First-principles data

formula, space group, system, theory, remark, result, lab value
Cd₂EuAs₂, "P-3m1, trigonal", -, GGA-PBEsol, -, volume 24.0 Å³/atom, -
GeSi₂, "C2/m, monoclinic", -, Tersoff (force field), -, volume 20.9 Å³/atom, -
MoWSSe₃, "P3m1, trigonal", +2% biaxial strain in the (0001) plane, PBE+D3(BJ), -, "energy relative to the unstrained cell 10.87 meV/atom; mean in-plane stress, positive in tension 4.511 GPa", -
AuHO, "Aem2, orthorhombic", -1.6% biaxial strain in the (100) plane, optB86b-vdW, doubtful: the gap is so narrow that the bands may be inverted, hole mass (harmonic mean over directions) 0.464 m_e, -
hR3-calcium disilicide, -, -2.4% biaxial strain in the (0001) plane, PW91, -, density of states within about 0.2 eV of the Fermi level 0.214 states/eV per atom; mean Fermi velocity 4.106 10⁵ m/s, -
Al₃PAsSb, "P3m1, trigonal", -, GGA-PBEsol, -, volume 24.1 Å³/atom, -
Co₂Fe, "C2/m, monoclinic", +1.5% uniaxial strain along [001], GGA-PBEsol, -, magnetic moment 1.89 μB/atom, -
HfZrSr₂O₆, "Pmm2, orthorhombic", -, GGA-PBEsol, -, electron effective mass 0.57 m_e, -
CdI2-type palladium ditelluride, -, at 3 GPa, rSCAN, doubtful, mean Fermi velocity 6.536 10⁵ m/s, -
diamond cubic silicon, -, -, MACE-MPA-0 (machine-learned potential), -, volume 20.4 Å³/atom, "volume = 20.02 Å³/atom (298 K, diffraction)"
PbCoNb, "F-43m, cubic", -, GW (G0W0 from PBE), -, theoretical smallest direct gap 1.500 eV, -
β-Si3N4, P63/m, -, GGA-PBE, doubtful: it includes the strain energy of another functional's geometry, energy relative to the Fd-3m structure -135.4 meV/atom, -
lithium indium telluride, "P3m1, trigonal", -, HSE06 hybrid DFT, -, theoretical smallest direct gap 0.522 eV, "LiInTe2 (tetragonal, I-42d): band gap = 1.5 eV (direct)"
AlMn₃, "I4/mmm, tetragonal", -1% biaxial strain in the (001) plane, GGA-PBEsol, -, "density of states within about 0.2 eV of the Fermi level 0.963 states/eV per atom; mean Fermi velocity 2.598 10⁵ m/s; spin polarisation near the Fermi level -46.83 %; largest spin moment on one atom 2.406 μB; energy relative to the unstrained cell 0.931 meV/atom; mean in-plane stress, positive in tension -1.252 GPa", -
IrTiTa₂O₈, "Imm2, orthorhombic", -, PW91, doubtful: it includes the strain energy of another functional's geometry, formation energy -2.41 eV/atom, -
GeAs₂S₂Te₂, "R-3m, rhombohedral", -, vdW-DF2, doubtful, theoretical band gap 0.00 eV, -
SnGeSi4N8, Pm, -, GGA-PBE, -, electron effective mass 0.42 m_e, -
AgYCs₂Cl₆, "Fm-3m, cubic", +2% biaxial strain in the (001) plane, HSE06@PBE, -, theoretical smallest direct gap 5.845 eV, -
Dy₂KRbS₄, "C2/m, monoclinic", -3% biaxial strain in the (001) plane, GGA-PBE, -, magnetic moment 1.25 μB/atom, -
In₂GeSnO₇, "Cm, monoclinic", -, GGA-PBEsol, -, electron effective mass 0.22 m_e, -
NaBr₂F, "P4/mmm, tetragonal", -, PET-MAD-S 1.6 (machine-learned potential), -, lowest optical phonon at the zone centre (negative if imaginary) 53.19 cm⁻¹, -
L10 FePt, P4/mmm, -, DFT-LDA, -, magnetic moment 1.51 μB/atom, net moment = 1.7 μB/atom
Ta₂LiCsO₆, "Fm-3m, cubic", -, optB88-vdW, -, theoretical smallest direct gap 2.042 eV, -
NbAs, I41md, -, WC, -, elastic constant C44 92.01 GPa; Poisson's ratio (Hill average) 0.272; longitudinal speed of sound in a polycrystal 6.117 km/s; transverse speed of sound in a polycrystal 3.423 km/s; elastic Debye temperature 439.3 K, "Debye temperature = 450 K (Weyl semimetal phase, single crystal, calorimetric, thermal relaxation calorimetry)"
Co₂Mn₃O₅, "R-3m, rhombohedral", -, GGA-PBE, -, volume 10.1 Å³/atom, -
AlGa₃SbAs₃, "Pm, monoclinic", -, SevenNet-0 (machine-learned potential), without LO-TO splitting, highest zone-center phonon 307 cm-1, -
WMoO₅, "Cmmm, orthorhombic", -, LAK, -, theoretical band gap 0.00 eV, -
NiCoMn, "I4mm, tetragonal", -, MACE-MPA-0 (machine-learned potential), -, volume 11.2 Å³/atom, -
CdI2-type magnesium iodide, "P-3m1, trigonal", -1.6% biaxial strain in the (0001) plane, r2SCAN+rVV10, -, "energy relative to the unstrained cell 3.634 meV/atom; mean in-plane stress, positive in tension -1.072 GPa", -
gallium antimonide-I, -, -, GGA-PBE, -, bulk modulus 46 GPa, "bulk modulus = 56 GPa (polycrystal, 298 K)"
Ga₅In₃N₄As₄, "P3m1, trigonal", -0.75% uniaxial strain along [1-100], GGA-PBE, -, "energy relative to the unstrained cell 0.324 meV/atom; uniaxial stress, positive in tension -0.646 GPa", -
GeCSi₂O₈, "P3, trigonal", at 15 GPa, GGA-PBE, -, theoretical smallest direct gap 4.642 eV, -